At the HSE12s level, delta-WC (-3% uniaxial strain along [11-20]) shows a V/N of 10.0 Å³ per atom. Experimentally, unstrained WC (P-6m2) has a volume of 10.38 Å³/atom (300 K, diffraction).
According to PET-MAD-S 1.6 (machine-learned potential), Sr₂PdLiAs₂ (space group P6̄m2, no. 187) has a V/N of 23.6 Å³ per atom.
According to DFT-r2SCAN, Hg₂ZnSb₂ (space group P3m1, no. 156) (+1% biaxial strain in the (0001) plane) has an a of 4.427 angstrom, a c lattice constant of 7.784 angstrom, a theoretical density of 8.924 g/cc, a mean nearest-neighbour (NN) spacing of 2.881 angstrom, a shortest bond length from Sb to its first coordination sphere of 2.790 angstrom and a longest Sb–neighbour distance in the first coordination sphere of 3.153 angstrom.
At the DFT-HSE06 level, CaSbO3 (space group C2/m) (on the lattice of BaSbO3) shows a calculated bandgap energy of 2.06 eV.
According to SOGGA, FeNiTe (space group P3̄m1, no. 164) has a net spin moment of 0.88 μ_B/atom.
At the CAM-B3LYP level, Li₂V₂Se₃S (space group P3m1, no. 156) (on the lattice of Li2Nb2Se3S) shows a calculated bandgap energy of 2.62 eV.
At the DFT (LDA) level, NaAgPbSe₂ (space group P2/c, no. 13) shows a calculated minimum direct energy gap of 1.520 eV.
According to DFT-r2SCAN, LiNbRuSi (space group F-43m) has an electron effective mass of 0.31 m_e.
According to DFT-PBEsol, NbWMn₂ (space group Pm3̄m, no. 221) has a longitudinal acoustic velocity (polycrystalline average) of 5.756 km/s, a vt (polycrystal) of 2.756 km/s and an elastic Debye temperature θD of 388.3 K.
According to rSCAN, Ca₂HfO₄ (space group I4/mmm, no. 139) has a V/N of 14.0 Å³ per atom.
At the LMBJ level, NaCd2InS4 (space group I-42m) shows an electron effective mass of 0.32 m_e.
According to DFT-r2SCAN, KNaBi2Ti4O12 (space group Amm2) (remark: doubtful) has a hole effective mass (harmonic mean over directions) of 1.526 m_e.
According to DFT-PBEsol, TcPdO₄ (space group P2₁/c, no. 14) (+3% biaxial strain in the (001) plane, other dimensions held) (remark: doubtful: two programs disagree under PBEsol) has an E_strain of 20.34 meV/atom.
At the WC level, ordered W₀.₂₅Mo₀.₇₅ (space group P2/m, no. 10) (+1.5% uniaxial strain along [001]) shows an average DOS within approximately ±0.2 eV of the Fermi level of 0.601 states/eV per atom and a mean magnitude of the group velocity on the Fermi surface of 6.931 10⁵ m/s.
According to DFT-PBEsol, Bi₃SbV₄O₁₆ (space group P2, no. 3) (-0.8% biaxial strain in the (100) plane) has an E_strain of 0.880 meV/atom and an average in-plane normal stress (+ tensile, − compressive) of -1.073 GPa.
At the r²SCAN+rVV10 level, Hf₄SnS₈Te₂ (space group P3m1, no. 156) shows an elastic tensor component C33 of 35.51 GPa, an elastic tensor component C44 of 8.10 GPa and a νH of 0.245.
At the PBEsol0 level, Cd₂CrAl₃O₈ (space group R3̄m, no. 166) shows a net spin moment of 0.21 μ_B/atom.
According to DFT-PBEsol, Ge₅Si₄C (space group Imm2, no. 44) (+3% biaxial strain in the (001) plane) has a V/N of 19.7 Å³ per atom.
According to rigid-ion Morse (force field), BaAl₂ZrO₆ (space group P2₁/c, no. 14) (at 5 GPa) has a V/N of 12.8 Å³ per atom.
According to HSE12s, TiV₂W (space group Immm, no. 71) (-3% biaxial strain in the (100) plane, other dimensions held) has a calculated bandgap energy of 0.00 eV.
At the DFT-r2SCAN level, ordered Ba₀.₅Sr₀.₅Cl₂ (space group P4/mmm, no. 123) shows an elastic tensor component C33 of 64.89 GPa, an elastic tensor component C44 of 9.73 GPa, a νH of 0.327, a longitudinal acoustic velocity (polycrystalline average) of 4.014 km/s, a vt (polycrystal) of 2.037 km/s and an elastic Debye temperature θD of 217.1 K.
At the r²SCAN+rVV10 level, CrF₆ (space group R3̄, no. 148) (+1.5% biaxial strain in the (11-20) plane) shows a theoretical density of 3.298 g/cc, a mean nearest-neighbour (NN) spacing of 1.739 angstrom, a shortest bond length from Cr to its first coordination sphere of 1.739 angstrom, a longest Cr–neighbour distance in the first coordination sphere of 1.739 angstrom and an out-of-plane strain normal to (112̄0) of -0.844 %.
At the r²SCAN+D3(BJ) level, C₁₂H₄Cl₄S₄ (space group P2₁/c, no. 14) shows a V/N of 14.6 Å³ per atom. Experimentally, it has a volume of 14.94 Å³/atom (123 K, diffraction).
At the DFT-HSE06 level, PbSiTeO₆ (space group P6̄c2, no. 188) shows a calculated bandgap energy of 3.92 eV.